Calculated properties

Q: What does HSE06 give for VTlBa$_2$O$_6$ (space group I4/m, No. 87) (remark: doubtful)?
A: The calculated E$_g$ is 2.60 eV.

Experimentally, ZrSi2 (Cmcm) has a band gap of 0 eV (metallic, no gap).
Task: estimate the WC result for ZrSi2 (space group P6222).
Answer: calculated E$_g$ 0.00 eV

In experiments on Nb2O5 (phase not stated), the band gap is 3.48 eV.
Task: estimate the HSE06 result for R-Nb2O5 (space group C2/m).
Answer: calculated E$_g$ 3.72 eV

In experiments on unstrained LaAlO3 (R-3c), the band gap is 5.6 eV (single crystal, optical measurement).
Task: estimate the HSE06 result for rhombohedral LaAlO3 (space group R-3c) (-0.8% uniaxial strain along [0001]).
Answer: calculated E$_g$ 5.36 eV